Crystal & Symmetry & System & experimental value & Method & Remark & Result \\
\hline
L10 FeNi & - & biaxially strained by +2% in the (001) plane, cell otherwise fixed & unstrained Fe0.5Ni0.5 (alloy, Fm-3m): saturation moment per atom = 1.65 μB (magnetisation) & LDA & - & magnetization M 1.60 Bohr magnetons per atom \\
β-tin(II) selenide & - & biaxially strained by +1.6% in the (010) plane, cell otherwise fixed & - & rev-vdW-DF2 & - & wavenumber of the lowest-lying optical phonon at the Brillouin zone centre (negative if imaginary) -59.11 cm⁻¹ \\
tetragonal In5P3Bi2 & #119 & - & - & PBE & doubtful & average DOS within approximately ±0.2 eV of the Fermi level 0.043 states/eV per atom \\
cubic aluminium (Al) & #225 & - & volume = 16.60 Å³/atom (diffraction) & PBEsol & - & cell volume per atom 16.2 Å3/atom \\
AgO4I & I-42m & +1.6% biaxial strain in the (001) plane & - & PBE+D3(BJ) & doubtful & c 7.067 Å; mean nearest-neighbour distance 1.946 Å; shortest O–X distance (X in the first shell) 1.843 Å; longest O–neighbour distance in the first coordination sphere 1.843 Å \\
orthorhombic NbZr2HfO8 & #25 & - & - & PBE & - & ΔH_f -3.11 eV/atom \\
tetragonal lead zirconate titanate 50/50 (Pb2ZrTiO6) & #107 & biaxially strained by -2.4% in the (001) plane, cell otherwise fixed & - & PBEsol & - & orientationally averaged effective hole mass (harmonic average) 0.448 m_e; strain energy 18.97 meV per atom; mean in-plane stress σ_∥ (positive = tensile) -9.633 GPa \\
trigonal AlGa3B2N6 & #156 & - & - & LDA & - & theoretical band gap 0.00 eV \\
hexagonal GaInY2O6 & #187 & +2% [11-20] uniaxial strain & - & PBEsol & - & c 11.71 Å; density 5.749 g/cm³; mean nearest-neighbour distance 2.055 Å; shortest In–X distance (X in the first shell) 2.085 Å; longest In–neighbour distance in the first coordination sphere 2.115 Å; strain averaged over the two transverse directions -0.698 % \\
monoclinic Cr6K2O13 & #12 & - & - & r2SCAN & - & largest atomic spin magnetic moment 2.350 μB \\
trigonal Cd2MgPAs & #156 & +3.6% [11-20] uniaxial strain, lateral dimensions fixed & - & MACE-MPA-0 (machine-learned potential) & - & wavenumber of the lowest-lying optical phonon at the Brillouin zone centre (negative if imaginary) 39.53 cm⁻¹ \\
rhombohedral ZrHfNO & #160 & - & - & PBEsol & - & density 10.71 g/cm³; mean nearest-neighbour distance 2.216 Å; lattice constant a 3.192 Å; c 15.80 Å; mean distance d_avg of the 6 nearest atoms from the Zr site 2.317 Å \\
cubic InPtLi2 & #216 & - & - & PBE & - & average DOS within approximately ±0.2 eV of the Fermi level 0.363 states/eV per atom; Fermi-surface average of v_F 8.591 10⁵ m/s; VRH shear modulus G 21.15 GPa; Young's modulus E in the Hill approximation 57.83 GPa; single-crystal elastic constant C11 81.60 GPa; single-crystal elastic constant C12 67.94 GPa \\
rhombohedral AlRh4Zr2Sb & #166 & biaxially strained by +2% in the (0001) plane, cell otherwise fixed & - & PBEsol & - & average DOS within approximately ±0.2 eV of the Fermi level 0.471 states/eV per atom; strain energy 16.51 meV per atom; mean in-plane stress σ_∥ (positive = tensile) 7.703 GPa \\
ZnHgCl4 & - & free-standing 2D crystal, with the lattice vectors of HgZnBr4 & - & HSE06@PBE & - & VBM depth below vacuum 8.50 eV \\
rhombohedral SnSi6C7 & #160 & -2.4% [0001] uniaxial strain & - & PET-MAD-S 1.6+D3(BJ) (machine-learned potential) & - & strain energy 9.813 meV per atom; uniaxial stress σ (positive in tension) -11.96 GPa \\